DFT results

chalcopyrite copper aluminum sulfide was studied in HSE06, where its isotropic shear modulus equals 36.2 GPa, its isotropic Young's modulus equals 94.6 GPa, its isotropic Poisson's ratio equals 0.305, its elastic constant C11 equals 109 GPa, its elastic constant C12 equals 63.1 GPa and its elastic constant C13 equals 67.4 GPa.

FeAl (space group Pm-3m) was studied in PBE+D3, where its isotropic shear modulus equals 109 GPa, its isotropic Young's modulus equals 274 GPa, its isotropic Poisson's ratio equals 0.260, its elastic constant C11 equals 277 GPa, its elastic constant C12 equals 147 GPa and its elastic constant C13 equals 147 GPa. Measurements on it find a Young's modulus of 261 GPa (B2).

C15 TaV2 (space group Fd-3m) was studied in MS2, where its isotropic shear modulus equals 35.1 GPa, its isotropic Young's modulus equals 99.9 GPa, its isotropic Poisson's ratio equals 0.422, its elastic constant C11 equals 267 GPa, its elastic constant C12 equals 187 GPa and its elastic constant C13 equals 187 GPa. In the lab, TaV2 (Fd-3m) shows a shear modulus of 47.8 GPa (10 K, resonant ultrasound spectroscopy) and a Poisson's ratio of 0.375 (300 K, resonant ultrasound spectroscopy). In the lab, TaV2 (alloy, Im-3m) shows a Young's modulus of 143.8 GPa (295 K, resonant ultrasound spectroscopy).

AlB2-type zirconium boride (space group P6/mmm, no. 191) was studied in vdW-DF2, where its isotropic shear modulus equals 201 GPa, its isotropic Young's modulus equals 461 GPa, its isotropic Poisson's ratio equals 0.146, its elastic constant C11 equals 506 GPa, its elastic constant C12 equals 62.2 GPa and its elastic constant C13 equals 112 GPa. In experiments on ZrB2 (P6/mmm), the shear modulus is 225 GPa (298 K, common value for TiB2, ZrB2 and HfB2), the Young's modulus is 450 GPa (ceramic), the Poisson's ratio is 0.144 (AlB2 type), the C11 is 567.8 GPa (single crystal, 300 K), the C12 is 56.9 GPa (single crystal, 300 K) and the C13 is 120.5 GPa (single crystal, 300 K).

Within r2SCAN0, CoPt$_3$ (space group Pm$\bar{3}$m, no. 221) is found to have an isotropic shear modulus of 97.0 GPa, an isotropic Young's modulus of 256 GPa, an isotropic Poisson's ratio of 0.320, an elastic constant C11 of 318 GPa, an elastic constant C12 of 196 GPa and an elastic constant C13 of 196 GPa. Measurements on CoPt3 (Pm-3m) find a C11 of 297 GPa (L12 ordered (Cu3Au type), single crystal, 300 K, inelastic neutron scattering).

nickel(II) orthosilicate (Ni$_2$SiO$_4$) (space group Fd$\bar{3}$m, no. 227) was studied in optB88-vdW, where its isotropic shear modulus equals 90.7 GPa, its isotropic Young's modulus equals 238 GPa, its isotropic Poisson's ratio equals 0.309, its elastic constant C11 equals 337 GPa, its elastic constant C12 equals 142 GPa and its elastic constant C13 equals 142 GPa. Measurements on it find a shear modulus of 106 GPa (spinel, single crystal, 298 K), a C11 of 366 GPa (spinel, single crystal, 298 K) and a C12 of 155 GPa (spinel, single crystal, 298 K). Measurements on Ni2SiO4 (olivine, Pnma) find a Poisson's ratio of 0.29 (single crystal, 298 K, Hill average of single-crystal constants, Brillouin scattering).

B2 thallous chloride was studied in r2SCAN0, where its isotropic shear modulus equals 11.2 GPa, its isotropic Young's modulus equals 29.6 GPa, its isotropic Poisson's ratio equals 0.322, its elastic constant C11 equals 47.5 GPa, its elastic constant C12 equals 17.8 GPa and its elastic constant C13 equals 17.8 GPa. In experiments on it, the shear modulus is 9.3 GPa, the Young's modulus is 24 GPa, the Poisson's ratio is 0.324 (CsCl type, 298 K, Hill average from single-crystal constants, ultrasonic pulse), the C11 is 40.3 GPa (single crystal) and the C12 is 15.3 GPa (single crystal).

chalcopyrite cadmium tin diarsenide was studied in MS2, where its isotropic shear modulus equals 23.6 GPa, its isotropic Young's modulus equals 61.6 GPa, its isotropic Poisson's ratio equals 0.304, its elastic constant C11 equals 73.5 GPa, its elastic constant C12 equals 42.3 GPa and its elastic constant C13 equals 42.2 GPa. Experiment gives it a Young's modulus of 75 GPa.